DFT results

Within PBEsol, Sc$_2$InGaN$_4$ [P2/m] is found to have a Debye temperature Θ$_D$ from the average sound velocity of 610.5 K.

CuSnAsTe [R3m] was studied in r²SCAN, where its electronic density of states near the Fermi level (within about 0.2 eV) equals 0.190 states/eV per atom and its Fermi velocity averaged over the Fermi surface equals 4.350 10⁵ m/s.

AgCuHfSe3 [Cmcm] (on the lattice of InCuHfSe3) was studied in HSE06, where its calculated electronic band gap equals 0.79 eV.

Within r2SCAN+D3(BJ)-ATM, Sr$_2$OsH$_6$ [Fm$\bar{3}$m] is found to have a ΔH$_f$ of -0.71 eV/atom.

AgCu$_2$Al$_4$ [I4/mmm] was studied in PBEsol, where its incompressibility equals 105 GPa.

Within PET-MAD-S 1.6+D3(BJ) (machine-learned potential), AuScTe$_2$ [I$\bar{4}$2d] is found to have a lowest zone-centre optic mode frequency (negative when imaginary) of -27.12 cm⁻¹.

Within PET-OMAD-S (machine-learned potential), hcp calcium is found to have a mean atomic volume of 40.6 Å3/atom. In experiments on Ca (Fm-3m), the volume is 43.93 Å³/atom (298 K, diffraction).

barium orthogermanate [I4/mmm] (+2% [001] uniaxial strain, lateral dimensions fixed) was studied in MACE-MPA-0 (machine-learned potential), where its strain energy equals 2.816 meV/atom and its tension-positive uniaxial stress equals 2.723 GPa.

polar orthorhombic zirconia (+2.4% [001]/[010] shear strain) was studied in PBEsol, where its lowest zone-centre optic mode frequency (negative when imaginary) equals 121.8 cm⁻¹, its mean electronic dielectric constant ε$_∞$ equals 5.523 and its direction-averaged n(0) equals 2.350. In the lab, unstrained ZrO2 (phase not stated) shows an electronic permittivity of 4.8 (refractive index squared) and a refractive index of 2.1 (at 633 nm).

Within r2SCAN+D3(BJ), perovskite-type rubidium tantalate (remark: without LO-TO splitting) is found to have an ω$_{max}$(Γ) of 494 cm⁻¹.

wolframite-type zinc molybdate (biaxially strained by -1.5% in the (100) plane) was studied in HSE06, where its calculated smallest direct gap equals 3.815 eV, its strain energy equals 3.719 meV/atom and its average in-plane normal stress (+ tensile, − compressive) equals -3.663 GPa. Measurements on unstrained ZnMoO4 (wolframite, P2/c) find a band gap of 3.22 eV.

NaLiAg2Sr2S4 [Cm] was studied in PET-OMat-S (machine-learned potential), where its incompressibility equals 47 GPa.

In$_2$GaAl$_3$P$_6$ [P31m] was studied in r²SCAN, where its crystallographic density D$_x$ equals 3.544 g/cm^3, its avg. NN distance r$_{NN}$ equals 2.391 Å, its unit cell dimension a equals 6.859 Å, its unit-cell edge length c equals 6.510 Å and its average P-site bond length (4 nearest neighbors) equals 2.433 Å.

Within PBEsol, ordered In$_{0.75}$Ga$_{0.25}$As [Pmm2] is found to have a mean atomic volume of 26.7 Å3/atom.

ordered In$_{0.5}$Ga$_{0.5}$P [Pmc2$_1$] was studied in r²SCAN, where its crystallographic density D$_x$ equals 4.472 g/cm^3, its avg. NN distance r$_{NN}$ equals 2.410 Å, its unit cell dimension a equals 3.991 Å, its b lattice parameter equals 6.956 Å, its unit-cell edge length c equals 6.594 Å and its average P-site bond length (4 nearest neighbors) equals 2.461 Å.

Within r²SCAN, SrZrAs$_2$O$_8$ [C2/m] (at 8 GPa) is found to have a mean atomic volume of 13.1 Å3/atom.

Within PBEsol, Ti$_3$NbAl$_4$ [Pm] is found to have a ΔH$_f$ of -0.36 eV/atom.

chalcopyrite zinc silicon nitride (biaxially strained by +3% in the (110) plane) was studied in HSE06, where its calculated electronic band gap equals 4.33 eV.

Mg3BeSeTeS2 [Cm] (under uniaxial strain of -1.6% in the [010] direction) was studied in DD-r2SCANH+SOC, where its calculated electronic band gap equals 4.04 eV.

Within vdW-DF3-opt1, ordered Ta$_{1.5}$Nb$_{0.5}$Mo [P4/mmm] is found to have an electronic density of states near the Fermi level (within about 0.2 eV) of 0.926 states/eV per atom.

BaCaPd [P21/m] was studied in PBEsol, where its incompressibility equals 20 GPa.

Within LDA, Ti$_5$VAu$_2$ [P$\bar{4}$m2] is found to have a mean atomic volume of 15.2 Å3/atom.

GaAl$_3$As$_2$Sb$_2$ [Cm] was studied in PBEsol+D3(BJ), where its ΔH$_f$ equals -0.16 eV/atom.

Within LDA, Sr$_2$CuIrIn$_4$ [Amm2] is found to have an electronic density of states near the Fermi level (within about 0.2 eV) of 0.493 states/eV per atom.